Computed values

compound & symmetry & system & lab value & method & remark & highest phonon wavenumber at q = 0 (without LO–TO splitting) [cm⁻¹] \\
\hline
CaCdAsH & P63mc & +1% uniaxial strain along [11-20] & - & GAM & without LO-TO splitting & 1198 \\
cubic perovskite CsMgCl$_{3}$ & Pm-3m & - & - & PET-OMAD-S (machine-learned potential) & without LO-TO splitting & 248 \\
orthorhombic SrGa$_{2}$Al$_{4}$ & Cmmm & - & - & PBEsol & without LO-TO splitting & 295 \\
trigonal CV$_{2}$ & P-3m1 & - & - & PBEsol & without LO-TO splitting & 703 \\
WOF3 & Cmcm & +1.6% biaxial strain in the (100) plane & - & rVV10 & without LO-TO splitting & 758 \\
tetragonal BAl$_{4}$As$_{4}$Sb & I-4m2 & shear strain of +4.5% between the [100] and [001] directions & - & vdW-DF2 & without LO-TO splitting & 521 \\
Ba4SeTe3 & Cmmm & -1.6% biaxial strain in the (001) plane & - & PBEsol & without LO-TO splitting & 125 \\
BaSnF6 & Fm-3m & +1.6% biaxial strain in the (001) plane & - & PBEsol+D3 & without LO-TO splitting & 563 \\
orthorhombic Al$_{4}$P$_{2}$AsSb & Amm2 & biaxial ε$_{∥}$ = +1.5%, (001) plane & - & r2SCAN & without LO-TO splitting & 406 \\
rhombohedral Bi$_{2}$Te$_{3}$ & R-3m & uniaxial strain ∥ [1-100]: -2.4% & unstrained Bi2Te3 (R-3m): highest zone-centre phonon 132.1 cm⁻¹ (Raman) & GFN1-xTB (tight binding) & without LO-TO splitting & 178 \\
wurtzite CdSe & P6$_{3}$mc & biaxial ε$_{∥}$ = -0.5%, (10-10) plane & - & PBEsol & without LO-TO splitting & 187 \\
AlSb & - & uniaxial strain ∥ [110]: +1% & unstrained AlSb (F-43m): highest zone-centre phonon 319 cm⁻¹ (infrared reststrahlen reflectivity) & HSE06 & without LO-TO splitting & 320 \\